Calculated properties

Within RPBE, a monoclinic ordered Ge₀.₄Si₀.₆(110) slab (space group C2/m, No. 12) (7.7 Å film with H-terminated surfaces) is found to have a calculated smallest direct gap of 1.796 eV.
Within HSE06, a cubic carbon(111) slab (space group Fd3̄m, No. 227) (16.4 Å film with H-terminated surfaces) is found to have a calculated smallest direct gap of 3.239 eV. In the lab, bulk C (diamond, Fd-3m) shows a smallest direct gap of 7.5 eV (approximate).
KInS2 (space group R-3m) was studied in HSE06@PBE, where its calculated smallest direct gap equals 3.003 eV.
A (112̄0) slab of rhombohedral GaAlO₃ (gallium aluminum oxide) (space group R3̄, No. 148) (7.3 Å thick film) was studied in HSE06@PBE, where its calculated smallest direct gap equals 4.071 eV. Experimentally, GaAlO3 (alloy, R-3c) has a band gap of 6.45 eV (film, XPS energy-loss onset).
Within HSE06@PBE, the (100) surface of HfSnO4 (space group P21/m) (11.3 Å film) is found to have a calculated smallest direct gap of 3.798 eV.
Within PBE, a (010) slab of monoclinic LaCu₂InO₄ (lanthanum copper indium oxide) (space group C2/m, No. 12) (9.1 Å thick film) is found to have a calculated smallest direct gap of 1.249 eV.
Within HSE06@PBE, a zinc-blende Si₀.₅Ge₀.₅(110) slab (space group F4̄3m, No. 216) (15.9 Å film with H-terminated surfaces) is found to have a calculated smallest direct gap of 1.516 eV.
A two-dimensional structure of monoclinic ordered W₀.₅Mo₀.₅Te₂ (space group Cm, No. 8) (2-layer slab) was studied in HSE06@PBE, where its calculated smallest direct gap equals 1.527 eV.
Within PBEsol, orthorhombic InGaAlAs₃ (indium gallium aluminum arsenide) (space group Imm2, No. 44) is found to have a calculated smallest direct gap of 0.464 eV.
Within WC, a two-dimensional structure of 1T-stannic selenide (space group P3̄m1, No. 164) (2-layer slab) is found to have a calculated smallest direct gap of 0.863 eV. In experiments on bulk SnSe2 (P-3m1), the smallest direct gap is 1.62 eV (optical measurement).
Within HSE03, an orthorhombic thallium lead triiodide(110) slab (space group Cmcm, No. 63) (4.4 Å thick film) is found to have a calculated smallest direct gap of 2.156 eV. When bulk TlPbI3 (Cmcm) is measured, the band gap is 2.3 eV.
Within HSE06, a (001)-oriented film of ordered Zr₀.₅Ti₀.₅O₂ (thickness ≈ 8 Å, indexed as {001} in the underlying tetragonal cell) is found to have a calculated smallest direct gap of 3.952 eV.
The (110) surface of Ba2YNbO6 (space group Fm-3m) (12.0 Å film) was studied in r2SCAN, where its calculated smallest direct gap equals 2.950 eV. When bulk Ba2YNbO6 (Fm-3m) is measured, the band gap is 3.8 eV (powder, diffuse reflectance).
A two-dimensional structure of orthorhombic anhydrous magnesium chloride (space group Pmma, No. 51) (3-layer slab) was studied in HSE06, where its calculated smallest direct gap equals 5.882 eV. As measured, bulk MgCl2 (R-3m) has a band gap of 7.5 eV (estimated from Cl K X-ray emission and absorption spectra).
A two-dimensional structure of monoclinic ordered Sn₀.₅Ge₀.₅Se (space group P2₁/m, No. 11) (3-layer slab) was studied in HSE06@PBE (remark: doubtful: the step to a band edge, which was taken from another method's bands, may not hold here), where its calculated smallest direct gap equals 1.373 eV.
Within HSE06, monoclinic CuTe₂Cl (space group P2₁/c, No. 14) is found to have a calculated smallest direct gap of 1.353 eV.
Within GLLB-SC, monoclinic barium disulfide (space group C2/c, No. 15) is found to have a calculated smallest direct gap of 3.019 eV.
Within HSE06@PBE, monoclinic HfSSe (space group C2/m, No. 12) is found to have a calculated smallest direct gap of 1.437 eV.
Within r2SCAN+rVV10, a two-dimensional structure of 3R-MoSSe (space group R3m, No. 160) (3-layer slab) is found to have a calculated smallest direct gap of 0.715 eV.
A two-dimensional structure of monoclinic ordered W₀.₅Mo₀.₅O₂ (space group Cm, No. 8) (5-layer slab) was studied in HSEsol, where its calculated smallest direct gap equals 2.200 eV.
a rock-salt ytterbium(II) sulfide(001) slab (11.3 Å thick film) was studied in SCAN (remark: 4f levels left out), where its calculated smallest direct gap equals 2.373 eV.
Within GLLB-SC, a two-dimensional structure of monoclinic Ge₂Bi₃SbTe₈ (space group Pm, No. 6) (1-layer-thick film) is found to have a calculated smallest direct gap of 1.704 eV.
Within PBEsol, the (001) surface of rock-salt NaF (space group Fm-3m) (11.7 Å film) is found to have a calculated smallest direct gap of 5.755 eV. In the lab, bulk NaF (Fm-3m) shows a band gap of 11.5 eV.
Within HSE06@PBE, a (110)-oriented film of boron nitride (around 9 Å in thickness) is found to have a calculated smallest direct gap of 4.242 eV.